[DFT (r2SCAN)] 4H-SiC (P63mc), +3% uniaxial strain along [0001], other dimensions held: softest optical mode frequency at q = 0 (negative if unstable) = 198.8 cm^-1, mean electronic dielectric constant ε∞ = 6.726, isotropically averaged refractive index n(λ → ∞) = 2.594, Δn (ne − no) = 0.097; vs expt.: SiC (4-layer polytype, P63mc): size of the birefringence 0.0543 (doped, at 584 nm, interference fringes in a prism); unstrained SiC (4H, P63mc): electronic permittivity 6.56 (in the basal plane), refractive index 2.6
[HSE06@PBE] AlGa3InN8Y3 (Pm): calculated VBM–CBM gap = 2.14 eV
[DFT (LDA)] O2Sn (P6_3mc): mean atomic volume = 12.4 Å3/atom; vs expt.: O2Sn (P42/mnm): volume 11.92 Å³/atom (diffraction)
[PBE+U] CdCr2FeO6 (Pmc2_1): formation energy from the elements = -1.80 eV atom⁻¹
[DFT (r2SCAN)] NZr (P6_3/mmc), -1% equibiaxial strain in (0001): density of electronic states g(E) within roughly 0.2 eV on either side of the Fermi level = 0.272 states/eV per atom
[DFT (LDA)] beta-BMn: density of electronic states g(E) within roughly 0.2 eV on either side of the Fermi level = 0.492 states/eV per atom, spin polarisation near the Fermi level = 29.64 %, largest local spin magnetic moment μ_spin = 1.914 μ_B
[DFT (PBEsol)] C14 Laves phase Fe2Ti (P6_3/mmc), -2% equibiaxial strain in (11-20): lattice strain Δd/d0 of the (11-20) planes = 1.996 %
[PBE0@PBE] ClIS (R-3): calculated lowest direct bandgap = 2.803 eV
[DFT (PBEsol)] Nb2O5 (Pbam): formation energy from the elements = -2.63 eV atom⁻¹; vs expt.: Nb2O5 (high-temperature form, P2/m): formation enthalpy -454 kcal/mol (298 K)
[DFT (PBE)] Al2Mo (Fm-3m), on the lattice of Al2Cu: density of electronic states g(E) within roughly 0.2 eV on either side of the Fermi level = 1.086 states/eV per atom, average band velocity magnitude at EF = 3.708 10⁵ m/s, spin polarisation near the Fermi level = -8.31 %
[DFT (PBEsol)] Hf3N5TiV (Imm2), +1% uniaxial deformation along [010] (remark: doubtful): calculated VBM–CBM gap = 0.00 eV
[PET-OMat-S (machine-learned potential)] Cd4SSe2Te (P3m1), +0.75% equibiaxial strain in (0001): elastic strain energy = 0.834 meV atom⁻¹, mean in-plane stress (negative in compression) = 0.557 GPa
[DFT (LDA)] C2GeSi2Sn (P3m1): formation energy from the elements = 0.38 eV atom⁻¹
[DFT (LDA)] InSe2Tl (I4/mcm), +0.75% equibiaxial strain in (001): density of electronic states g(E) within roughly 0.2 eV on either side of the Fermi level = 0.271 states/eV per atom, elastic strain energy = 0.249 meV atom⁻¹, mean in-plane stress (negative in compression) = 0.269 GPa
[Tersoff (force field)] Ge5Si9 (R3m), -0.75% uniaxial deformation along [0001]: elastic strain energy = 0.603 meV atom⁻¹, uniaxial stress (+ tensile, − compressive) = -1.234 GPa
[PBE+D3(BJ)] W4S5Se3 (P3m1), -2% biaxial strain in the (0001) plane: hole eff. mass (directional harmonic avg.) = 1.180 m_0, elastic strain energy = 13.16 meV atom⁻¹, mean in-plane stress (negative in compression) = -5.904 GPa